Li2TaNbO6 (R-3, No. 148), +4.5% (0001) biaxial strain
functional: r²SCAN
remark: doubtful
hole effective mass (harmonic mean over directions): 2.063 m_0

15R-SiC (R3m)
functional: GGA-PBE
calculated minimum direct band gap: 3.267 eV
lab value: SiC (3C, F-43m): smallest direct gap = 6.0 eV (298 K)

calcium zirconium trioxide (P4mm, No. 99)
functional: AM05
V/N: 14.1 Å³/atom
lab value: CaZrO3 (Pm-3m): volume = 12.99 Å³/atom (diffraction)

wurtzite zinc monoselenide, +1.5% (0001) biaxial strain, out-of-plane dimension fixed
functional: HSE06@PBE
calculated bandgap energy: 2.30 eV
lab value: unstrained ZnSe (wurtzite, P63mc): band gap = 2.8 eV (300 K, direct)

Ni3Pt (Pm-3m), on the lattice of Ni3Fe
functional: r²SCAN
density of states N(E) averaged over approximately EF ± 0.2 eV: 1.185 states/eV per atom
DOS spin polarization near EF: -73.71 %
highest spin moment of any atom: 0.765 Bohr magnetons

berlinite-type gallium(III) phosphate, at 4 GPa
functional: HSEsol
calculated minimum direct band gap: 6.979 eV
lab value: GaPO4 (P3121) at ambient pressure: band gap = 7.1 eV

CaNi5 (P6/mmm, No. 191)
functional: LDA
remark: doubtful
V/N: 12.6 Å³/atom

Hf2SnGeO8 (Immm), -1.2% uniaxial strain along [100]
functional: SevenNet-l3i5+D3(BJ) (machine-learned potential)
V/N: 11.7 Å³/atom

Ga2PAs (R3m, No. 160)
functional: GGA-PBEsol
lowest optical phonon frequency at Γ (imaginary shown as negative): 52.40 cm⁻¹

cubic zirconium oxide sulfide, +2.25% (001) biaxial strain
functional: GGA-PBEsol
calculated bandgap energy: 2.24 eV

Pd4Se3S5 (R3)
functional: PET-OMat-S (machine-learned potential)
V/N: 18.7 Å³/atom

Si8C7Ge (Pm, No. 6), -0.5% (001) biaxial strain
functional: GGA-PBE
density of states N(E) averaged over approximately EF ± 0.4 eV: 0.092 states/eV per atom
total energy per atom referenced to zero strain: 1.020 meV per atom
⟨σ∥⟩ (tension positive): -2.251 GPa

Be (P63/mmc), +1.6% biaxial strain in the (0001) plane, other dimensions held
functional: GGA-PBE
remark: doubtful
lowest optical phonon frequency at Γ (imaginary shown as negative): 489.1 cm⁻¹

AgCuCoSn (F-43m)
functional: LAK
net magnetization: 0.43 μB/atom

MoW4 (C2/m, No. 12)
functional: MS2
density of states N(E) averaged over approximately EF ± 0.2 eV: 0.468 states/eV per atom

In3AlSb4 (Pm, No. 6), uniaxially strained by -2% along [100]
functional: GGA-PBE
total energy per atom referenced to zero strain: 2.199 meV per atom
uniaxial stress (+ tensile, − compressive): -1.044 GPa

In2BAsSb2 (Pm)
functional: PBEsol+D3(BJ)
remark: doubtful: it includes the strain energy of another functional's geometry
enthalpy of formation: 0.27 eV atom⁻¹

Zr4Al2CN (P312, No. 149)
functional: PET-OMat-S (machine-learned potential)
enthalpy of formation: -0.93 eV atom⁻¹

Sn7PbO8 (Cm, No. 8)
functional: GGA-PBEsol
calculated minimum direct band gap: 1.188 eV

Sc2InN3 (P-3m1)
functional: MACE-MPA-0 (machine-learned potential)
E_rel (reference: C2/m ordering, 44% unlike pairs): 14.86 meV per atom

MoSeTe, sheet
functional: GGA-PBEsol
remark: without LO-TO splitting
maximum zone-center phonon frequency (no LO-TO splitting): 323 cm⁻¹

WMo3S4Se4 (P3m1, No. 156)
functional: PBE0@PBE
calculated bandgap energy: 1.69 eV

Hf2TiO6 (I4/mmm, No. 139), at 12 GPa
functional: GGA-PBEsol
relative volume variation: -4.019 %

AuAg2In3 (Amm2, No. 38), uniaxial ε_[100] = +2%, ε⊥ = 0
functional: GGA-PBE
calculated bandgap energy: 0.00 eV